fassinaite (Pb2(CO3)(S2O3)): calculated and measured properties

Density. Calculations give 5.89 g/cm³ with r2SCAN. Measurements give 5.947 g/cm³ (fassinaite, calculated from lattice parameters, X-ray).

Volume. Calculations give 15.04 Å³/atom with r2SCAN. In the lab it is 14.92 Å³/atom (diffraction), 14.94 Å³/atom (diffraction) and 14.89 Å³/atom (diffraction).